First-principles data

With PBEsol, we obtain for Li₃Ge (#225) (remark: without LO-TO splitting) a highest optical phonon frequency at Γ of 400 cm-1.

Experimentally, KAs4O6I (P6/mmm) has a volume of 18.45 Å³/atom (diffraction). Calculations on KAs4O6I (P6/mmm) with PBEsol yield a volume per atom of 18.4 Å^3/atom.

Calculations on GeBiSb3Te7 (P3m1) with PET-OMAD-S (machine-learned potential) (remark: doubtful: it includes the strain energy of another functional's geometry) yield a formation energy from the elements of -0.14 eV atom⁻¹.

In experiments on AlN (P63mc), the shear modulus is 131 GPa (ceramic, average over several tests, plate impact tests). In experiments on AlN (hexagonal, P63mc), the Young's modulus is 350 GPa (ceramic). With PBE, we obtain for aluminium nitride (#225) a Voigt–Reuss–Hill shear modulus of 220.3 GPa, an E_VRH of 509.5 GPa, a c11 of 419.3 GPa, a c12 of 160.9 GPa and a c44 of 315.0 GPa.

With PBEsol, we obtain for Al₃Co₃TaTi (#25) a density of electronic states g(E) within roughly 0.2 eV on either side of the Fermi level of 0.929 states/eV per atom.

In experiments on unstrained LaN (Fm-3m), the volume is 18.50 Å³/atom (diffraction). With PBEsol, we obtain for rock-salt LaN (Fm-3m) (+2.4% uniaxial strain along [001]) a volume per atom of 18.3 Å^3/atom.

With PET-OMAD-S (machine-learned potential), we obtain for beta-tungsten diphosphide a total energy with respect to the C2/m structure of 24.70 meV/atom.

Calculations on MnCoNi (I4mm) with SevenNet-l3i5 (machine-learned potential) (remark: not the ground state) yield a formation energy from the elements of -0.01 eV atom⁻¹.

Calculations on Hf₃SrBa₂O₉ (#123) with PBE yield a Voigt–Reuss–Hill shear modulus of 97.35 GPa, an E_VRH of 241.8 GPa, a c11 of 314.7 GPa, a c12 of 77.82 GPa and a c13 of 76.48 GPa.

With r2SCAN+D4, we obtain for ordered In₀.₇₅Ga₀.₂₅Sb (#160) a density of electronic states g(E) within roughly 0.2 eV on either side of the Fermi level of 0.029 states/eV per atom.

With mBJ, we obtain for ilmenite-type manganese metastannate (#148) (biaxially strained by +1.5% in the (0001) plane) a net spin moment of 0.00 μ_B/atom.

With r2SCAN, we obtain for RuNb₃CN₂ (#107) a density of electronic states g(E) within roughly 0.2 eV on either side of the Fermi level of 0.535 states/eV per atom.

Calculations on CdPbSeTe (#160) with WC (remark: doubtful: the gap is so narrow that the bands may be crossed or inverted) yield a computed lowest direct bandgap of 0.768 eV.

Calculations on a sheet of ZrSeTe with HSE06 yield a computed band gap of 0.00 eV.

With PBE, we obtain for Mn₂ScYO₆ (#164) a volume per atom of 12.1 Å^3/atom.

With PBEsol, we obtain for MnFe2Ni9 (Cmmm) (at 6 GPa) a maximum distance from Mn to its first-shell neighbors of 2.471 Å and a ΔV/V_0 of -2.573 %.